evGW0@PBEsol gives dolomite-type SrMgC2O6 a calculated widest gap near the Fermi level of 8.583 eV and a calculated gap between filled and empty levels of 8.583 eV.
HLE17 gives orthorhombic perovskite scandium aluminate a calculated widest gap near the Fermi level of 4.844 eV and a calculated gap between filled and empty levels of 4.844 eV.
PBEsol predicts that the point defect Ga_Be in BeCdSe2 in I-42d (substituted fraction x = 1/8) has a calculated widest gap near the Fermi level of 1.463 eV and a calculated gap between filled and empty levels of 0.000 eV.
PBEsol predicts that the point defect Au_Si in alpha-cristobalite silica (with 6.25% gold) has a calculated widest gap near the Fermi level of 2.766 eV and a calculated gap between filled and empty levels of 0.334 eV. As measured, undoped SiO2 (quartz, P3121) has a band gap of 9.0 eV (approximate).
r2SCAN+rVV10 predicts that the point defect Si_Ga (site 5 of 5) in ScGa5Al2N8 in Cm (substituted fraction x = 1/10) has a calculated widest gap near the Fermi level of 2.827 eV and a calculated gap between filled and empty levels of 0.000 eV.
r2SCAN+rVV10 predicts that the neutral point defect Vac_Li in K2LiSb in Cmcm (supercell size: 32 atoms) has a calculated widest gap near the Fermi level of 0.964 eV and a calculated gap between filled and empty levels of 0.000 eV.
HSE06 gives the point defect N_S (next to 3 Ge) in SnGe6S3Te4 in Cm (substituted fraction x = 1/6) a calculated widest gap near the Fermi level of 0.272 eV and a calculated gap between filled and empty levels of 0.000 eV.
GW (G0W0 from PBE) predicts that BaHgSe2 in Pmc2_1 has a calculated widest gap near the Fermi level of 1.705 eV and a calculated gap between filled and empty levels of 1.705 eV. Measurements on it find a band gap of 1.56 eV (optical diffuse reflectance spectroscopy).
HISS gives a neutral Hg vacancy in CsNaHgTe2 in C2/m (30-atom cell) (remark: doubtful: the cell, or its vacuum, may be too small for this result) a calculated widest gap near the Fermi level of 1.811 eV and a calculated gap between filled and empty levels of 1.811 eV.
DD-r2SCANH predicts that a neutral Ta-on-Ge antisite (site 1 of 2) in ScGe2TaO8 in I-4 (24-atom cell) has a calculated widest gap near the Fermi level of 3.740 eV, a calculated gap between filled and empty levels of 1.917 eV, a net spin moment of the cell of 1 μB and a largest spin moment on one atom of 0.526 μB.
HISS gives As2O3 in C2 a calculated widest gap near the Fermi level of 5.115 eV and a calculated gap between filled and empty levels of 5.115 eV. Measurements on As2O3 (phase not stated) find a band gap of 4.0 eV.
HISS predicts that the neutral point defect F_i in scheelite-type barium tungstate in I4_1/a (supercell size: 24 atoms) (remark: doubtful) has a calculated widest gap near the Fermi level of 3.670 eV.
r²SCAN predicts that Ge13Si in R3 has a calculated widest gap near the Fermi level of 0.530 eV and a calculated gap between filled and empty levels of 0.530 eV.
DD-r2SCANH gives polar orthorhombic hafnium oxide in Pca2_1 a calculated widest gap near the Fermi level of 6.799 eV and a calculated gap between filled and empty levels of 6.799 eV. Experiment gives HfO2 (P21/c) a band gap of 5.9 eV.
HSE12s predicts that PtGeTe in P2_13 has a calculated widest gap near the Fermi level of 0.427 eV and a calculated gap between filled and empty levels of 0.427 eV.
HSE06+D3(BJ) gives the neutral point defect Zr_Hf (site 2 of 4) in Hf4ZrSSe9 in P3m1 (supercell size: 45 atoms) a calculated widest gap near the Fermi level of 1.096 eV and a calculated gap between filled and empty levels of 1.096 eV.
HSE03 predicts that the point defect Pt_Mn in H2MnPCO6 in C2/m (substituted fraction x = 1/4) has a calculated widest gap near the Fermi level of 2.848 eV, a calculated gap between filled and empty levels of 2.848 eV, a net spin moment of the cell of 17 μB and a largest spin moment on one atom of 4.501 μB.
HSE06 gives the point defect Sn_Ge in GeSi5 in Amm2 (substituted fraction x = 1/12) a calculated widest gap near the Fermi level of 0.926 eV and a calculated gap between filled and empty levels of 0.926 eV.
HSE12 gives the point defect Te_S (site 1 of 3) in HfSn3S4Se4 in P1 (substituted fraction x = 1/12) a calculated widest gap near the Fermi level of 1.288 eV and a calculated gap between filled and empty levels of 1.288 eV.
GW (G0W0 from PBE) gives LaAuS2 in Pbcm a calculated widest gap near the Fermi level of 1.973 eV and a calculated gap between filled and empty levels of 1.973 eV.
HSE06 predicts that the point defect Sc_Lu in Ba2Lu2O5 in P4/mmm (substituted fraction x = 1/8) has a calculated widest gap near the Fermi level of 3.602 eV and a calculated gap between filled and empty levels of 3.602 eV.
HSE06 predicts that the neutral point defect Li_i in cesium tetrachloroferrate(III) in Pnma (supercell size: 24 atoms) has a calculated widest gap near the Fermi level of 2.216 eV, a calculated gap between filled and empty levels of 0.121 eV, a net spin moment of the cell of 19 μB and a largest spin moment on one atom of 3.894 μB.
SCAN gives the neutral point defect Vac_Ag (site 2 of 2) in Ag2TlBiCl6 in R3 (supercell size: 30 atoms) a calculated widest gap near the Fermi level of 2.781 eV and a calculated gap between filled and empty levels of 0.000 eV.
DSH predicts that baddeleyite titanium dioxide has a calculated widest gap near the Fermi level of 4.550 eV and a calculated gap between filled and empty levels of 4.550 eV. When TiO2 (TiO2(B)) is measured, the band gap is 3.0 eV (n-type).